First-principles data

When Cu2SnO3 (Imm2) is calculated with PET-MAD-S 1.6 (machine-learned potential) (remark: without LO-TO splitting), the highest optical phonon frequency at Γ is 616 cm-1.
We ran LDA on cubic CaPdF6 (#225) ((111) in-plane biaxial strain of +2%) and found that its V/N is 17.0 Å3/atom. Measurements on unstrained CaPdF6 (R-3) find a volume of 14.18 Å³/atom (diffraction).
When AgLiHgSiSe4 (I-4) is calculated with r²SCAN, the enthalpy of formation is -0.58 eV/atom.
When trigonal HfZr2S3Se3 (#156) is calculated with LDA (remark: doubtful: it includes the strain energy of another functional's geometry), the enthalpy of formation is -1.50 eV/atom.
We ran GW (G0W0@HSE06) on BaPdO3 (P63mc) (+2.4% uniaxial strain along [11-20]) and found that its computed E_gap is 3.91 eV.
We ran r²SCAN on SiO2 (C2221) (+3.6% shear strain between [100] and [010]) and found that its energy relative to the unstrained structure is 1.053 meV per atom and its shear stress is 0.682 GPa.
We ran r²SCAN on rhombohedral RbICl2 (#166) (remark: without LO-TO splitting) and found that its highest optical phonon frequency at Γ is 261 cm-1.
When rhombohedral CaNiF6 (#148) (+4.5% [1-100] uniaxial strain) is calculated with r²SCAN (remark: without LO-TO splitting), the highest optical phonon frequency at Γ is 643 cm-1.
When tetragonal ordered Ga0.8Al0.2N (#119) (at a pressure of 4 GPa) is calculated with PET-OMat-S+D3(BJ) (machine-learned potential), the lattice thermal conductivity at 300 K, averaged over x, y and z is 126.2 W/m-K, the κL (⊥ c, 300 K) is 144.6 W/m-K and the orientation-averaged phonon thermal conductivity at 300 K for isotopically pure material is 143.0 W/m-K.
We ran LDA on cubic CdHe2SnF6 (#225) and found that its computed lowest direct bandgap is 3.836 eV.
When tetragonal In2SnS (#122) (+0.75% [110] uniaxial strain) is calculated with r²SCAN, the energy relative to the unstrained structure is 0.291 meV per atom and the uniaxial stress σ (positive in tension) is 0.398 GPa.
We ran GGA-PBEsol on Hf2Ti3VN6 (P-3m1) and found that its DOS within ~0.4 eV of EF is 0.487 states/eV per atom, its GH is 177.1 GPa, its Hill-averaged Young's modulus is 441.6 GPa, its elastic stiffness c11 is 503.2 GPa, its elastic stiffness c12 is 160.4 GPa and its elastic stiffness c13 is 202.2 GPa.
We ran r²SCAN on hexagonal LiO (#194) (applied [0001]–[11-20] shear of +1.5%) and found that its computed E_gap is 2.83 eV. When unstrained LiO (P63/mmc) is measured, the optical gap is 3.0 eV (powder, 295 K, UV/Vis diffuse reflectance).
We ran PET-MAD-S 1.6 (machine-learned potential) on cubic SrLaCuGa (#216) and found that its V/N is 26.2 Å3/atom.
We ran MACE-MPA-0 (machine-learned potential) on monoclinic CuNb3O8 (#15) (remark: without LO-TO splitting) and found that its highest optical phonon frequency at Γ is 794 cm-1.
When Cd2SnSiSb4 (I-42m) is calculated with r²SCAN+SOC, the enthalpy of formation is 0.00 eV/atom.
We ran r²SCAN on orthorhombic Sc3Se2S (#71) (-1% [001] uniaxial strain) and found that its computed E_gap is 0.00 eV.
When monoclinic ordered Sn0.4Ge0.6S0.4Te0.6 (#8) (-0.5% [100] uniaxial strain) is calculated with PET-MAD-S 1.6 (machine-learned potential), the softest optical mode frequency at q = 0 (negative if unstable) is 37.83 cm-1.
We ran GGA-PBEsol on tetragonal ordered Hf0.5Ti0.5SiS4 (#119) (under uniaxial strain of -2.25% in the [100] direction, other dimensions fixed) (remark: doubtful) and found that its ε∞ (isotropic average) is 11.27 and its zero-frequency electronic refractive index (directional average) is 3.356.
When rhombohedral In2S (#166) is calculated with r²SCAN, the softest optical mode frequency at q = 0 (negative if unstable) is 42.77 cm-1.
When rhombohedral TaNb2B6 (#166) is calculated with rSCAN, the DOS within ~0.2 eV of EF is 0.336 states/eV per atom.
We ran GGA-PBEsol on monoclinic KHClI (#6) (at a pressure of 8 GPa) (remark: without LO-TO splitting) and found that its highest optical phonon frequency at Γ is 1216 cm-1.
We ran GGA-PBEsol on orthorhombic Y2AuGe (#38) and found that its DOS within ~0.2 eV of EF is 0.518 states/eV per atom and its Fermi-surface average of vF is 3.304 10⁵ m/s.
We ran r²SCAN on orthorhombic ordered Sc0.75Al0.25N (#65) ((001) in-plane biaxial strain of -1%) and found that its longest Sc–neighbour distance in the first coordination sphere is 2.253 Å and its strain perpendicular to the (001) plane is 0.481 %.
When orthorhombic ordered CsCl0.2I0.8 (#71) is calculated with LDA, the computed E_gap is 3.55 eV.
When rhombohedral ordered SnSe0.5Te0.5 (#166) is calculated with GGA-PBEsol (remark: without LO-TO splitting), the highest optical phonon frequency at Γ is 147 cm-1.
When tetragonal Y2BiO2 (#139) ((100) in-plane biaxial strain of -1.2%) is calculated with r²SCAN, the V/N is 19.9 Å3/atom.
When rock salt LiCl is calculated with LDA, the V/N is 15.3 Å3/atom. As measured, it has a volume of 17.00 Å³/atom (diffraction).
We ran HSE on orthorhombic Mo2VN3 (#38) and found that its DOS within ~0.2 eV of EF is 0.393 states/eV per atom.
When cubic CaZn3O4 (#215) is calculated with GGA-PBEsol, the hole conductivity effective mass (directional harmonic mean) is 0.882 m_e, the GH is 28.57 GPa, the Hill-averaged Young's modulus is 79.61 GPa, the elastic stiffness c11 is 146.3 GPa and the elastic stiffness c12 is 113.3 GPa.
When monoclinic La3Bi6SbAs2 (#12) ((010) in-plane biaxial strain of -0.5%) is calculated with r²SCAN, the unit-cell parameter a is 12.52 Å, the b is 6.640 Å, the c lattice constant is 8.449 Å, the density is 9.263 g/cm³, the mean nearest-neighbour (NN) spacing is 3.231 Å and the minimum distance from As to its nearest neighbors is 3.158 Å.
When trigonal ZrTi2S3Se3 (#156) is calculated with rVV10, the enthalpy of formation is -1.30 eV/atom.